CdSiAsP in I2₁2₁2₁ was studied in DFT (PBEsol), where its theoretical largest E_g near the Fermi energy equals 1.116 eV and its theoretical E_gap (HOMO-LUMO) equals 1.116 eV.
Mercury at the aluminum position (HgAl) in barium calcium aluminum arsenide Ba₂CaAl₂As₄ in P-1 (on 1 of 8 sublattice sites) was studied in HSE06 hybrid DFT, where its theoretical largest E_g near the Fermi energy equals 0.614 eV and its theoretical E_gap (HOMO-LUMO) equals 0.000 eV.
A neutral Te vacancy in Rb5NaO2Te in P4/mmm (36-atom cell) was studied in DD-RSH-CAM, where its theoretical largest E_g near the Fermi energy equals 1.478 eV, its total spin moment m_s of the cell equals 0.000 μB and its largest local magnetic moment (spin contribution) equals 0.000 μB.
Within EV93, arsenic at the bismuth position (As_{Bi}) in tetragonal zircon bismuth vanadium tetraoxide (on 1 of 6 sublattice sites) is found to have a theoretical largest E_g near the Fermi energy of 2.618 eV and a theoretical E_gap (HOMO-LUMO) of 2.618 eV.
Within r2SCAN0, fluorine at the oxygen position (FO) (site 2 of 3) in LiTaO₃ (lithium metatantalate) in P-1 (on 1 of 18 sublattice sites) is found to have a theoretical largest E_g near the Fermi energy of 4.264 eV, a theoretical E_gap (HOMO-LUMO) of 2.520 eV, a total spin moment m_s of the cell of 1 μB and a largest local magnetic moment (spin contribution) of 0.223 μB. In experiments on undoped LiTaO3 (R3c), the band gap is 4.7 eV.
Ba3SrTa2O9 in P-3m1 was studied in rev-vdW-DF2, where its theoretical largest E_g near the Fermi energy equals 3.476 eV and its theoretical E_gap (HOMO-LUMO) equals 3.476 eV.
A neutral oxygen-site vacancy (VO) (site 3 of 3) in potassium strontium tantalum oxide K₂SrTa₂O₇ in I4/mmm (supercell size: 24 atoms) was studied in HSE06 hybrid DFT, where its theoretical largest E_g near the Fermi energy equals 2.723 eV, its theoretical E_gap (HOMO-LUMO) equals 0.062 eV, its total spin moment m_s of the cell equals 0.000 μB and its largest local magnetic moment (spin contribution) equals 0.001 μB. In experiments on K2SrTa2O7 (I4/mmm), the optical gap is 3.8 eV (roughly, at an unstated temperature, by diffuse reflectance, on a powder).
Al₃PAsSb in P3m1 was studied in r2SCAN meta-GGA, where its theoretical largest E_g near the Fermi energy equals 0.784 eV and its theoretical E_gap (HOMO-LUMO) equals 0.784 eV.
Within r2SCAN meta-GGA, neutral hydrogen in an interstitial position (Hᵢ) in ZrVSi₂O₇ in C2 (supercell size: 33 atoms) is found to have a theoretical largest E_g near the Fermi energy of 1.466 eV and a theoretical E_gap (HOMO-LUMO) of 0.000 eV.
Within HISS, a neutral Te interstitial in Ga8TeSe5S2 in Pm (32-atom cell) is found to have a theoretical largest E_g near the Fermi energy of 1.515 eV and a theoretical E_gap (HOMO-LUMO) of 1.515 eV.
Within HSE06 hybrid DFT, phosphorus at the tellurium position (PTe) in magnesium yttrium telluride MgY₂Te₄ in I4₁/amd (on 1 of 16 sublattice sites) is found to have a theoretical largest E_g near the Fermi energy of 1.175 eV.
Gallium at the zinc position (GaZn) in ZnTe (zinc telluride) in F-43m (6.25% Ga-doped) was studied in HSE06 hybrid DFT, where its theoretical largest E_g near the Fermi energy equals 1.615 eV and its theoretical E_gap (HOMO-LUMO) equals 0.000 eV. In the lab, undoped ZnTe (F-43m) shows a band gap of 2.26 eV (298 K).
Within HISS, β-indium(II) selenide is found to have a theoretical largest E_g near the Fermi energy of 1.558 eV and a theoretical E_gap (HOMO-LUMO) of 1.558 eV. Experiment gives InSe (P63/mmc) a band gap of 1.34 eV (as the energy of the lowest free exciton, at 17 K, by optical absorption, on a single crystal).
Within HSE06 hybrid DFT, scandium at the zirconium position (ScZr) (site 1 of 2) in a sheet of zirconium tin selenide Zr₄SnSe₁₀ (25% Sc-doped) is found to have a theoretical largest E_g near the Fermi energy of 0.978 eV and a theoretical E_gap (HOMO-LUMO) of 0.000 eV.
Bismuth at the hafnium position (BiHf) in t-hafnium(IV) oxide (on 1 of 16 sublattice sites) was studied in DFT (PBEsol), where its theoretical largest E_g near the Fermi energy equals 3.367 eV and its theoretical E_gap (HOMO-LUMO) equals 0.099 eV. Experiment gives undoped HfO2 (monoclinic, P21/c) a band gap of 5.7 eV.
Sb substituting for As in Ge2As2Te5 in P-3m1 (1 in 8) was studied in rev-vdW-DF2, where its theoretical largest E_g near the Fermi energy equals 0.260 eV and its theoretical E_gap (HOMO-LUMO) equals 0.260 eV.
Within HSE06+D3(BJ), Hf₄SSeTe₆ in Pm is found to have a theoretical largest E_g near the Fermi energy of 0.373 eV and a theoretical E_gap (HOMO-LUMO) of 0.373 eV.
Within HSE06 hybrid DFT, SrFe2OSe2 in Pmmn (remark: not the ground state) is found to have a theoretical largest E_g near the Fermi energy of 1.812 eV, a theoretical E_gap (HOMO-LUMO) of 1.812 eV and a largest local magnetic moment (spin contribution) of 3.376 μB. Measurements on it find an ordered moment of 3.46 μB (for Fe, 10 K, neutron powder diffraction).
Neutral scandium on the yttrium site (ScY) (site 1 of 3) in yttrium scandium indium nitride Y₃Sc₄InN₈ in Cm (supercell size: 32 atoms) was studied in HSE06 hybrid DFT, where its theoretical largest E_g near the Fermi energy equals 1.480 eV and its theoretical E_gap (HOMO-LUMO) equals 1.480 eV.
Within HSE06 hybrid DFT, TiSi2C3 in Imm2 is found to have a theoretical largest E_g near the Fermi energy of 1.840 eV and a theoretical E_gap (HOMO-LUMO) of 1.840 eV.
Manganese at the lithium position (MnLi) in lithium copper titanium telluride LiCu₃TiTe₄ in P-43m (on 1 of 4 sublattice sites) was studied in HSE06 hybrid DFT, where its theoretical largest E_g near the Fermi energy equals 1.119 eV, its total spin moment m_s of the cell equals 4 μB and its largest local magnetic moment (spin contribution) equals 4.315 μB. Experimentally, undoped LiCu3TiTe4 (P-43m) has a band gap of 1.34 eV (powder, diffuse reflectance).
Within DD-RSH-CAM, silicon at the boron position (SiB) (site 2 of 4) in Ga₃AlB₄N₈ in P3m1 (25% Si-doped) (remark: doubtful: the moment doesn't fit the electron count, so bands are partly filled on this k-mesh) is found to have a theoretical largest E_g near the Fermi energy of 2.721 eV, a theoretical E_gap (HOMO-LUMO) of 0.000 eV, a total spin moment m_s of the cell of 0.667 μB and a largest local magnetic moment (spin contribution) of 0.080 μB.
Ruthenium at the aluminum position (RuAl) in chalcopyrite silver thioaluminate (on 1 of 10 sublattice sites) was studied in r2SCAN meta-GGA (remark: doubtful), where its theoretical largest E_g near the Fermi energy equals 0.498 eV. In experiments on undoped AgAlS2 (chalcopyrite, I-42d), the band gap is 3.13 eV.
Within HSE06 hybrid DFT, MgCdZn2O4 in P2/m is found to have a theoretical largest E_g near the Fermi energy of 2.268 eV and a theoretical E_gap (HOMO-LUMO) of 2.268 eV.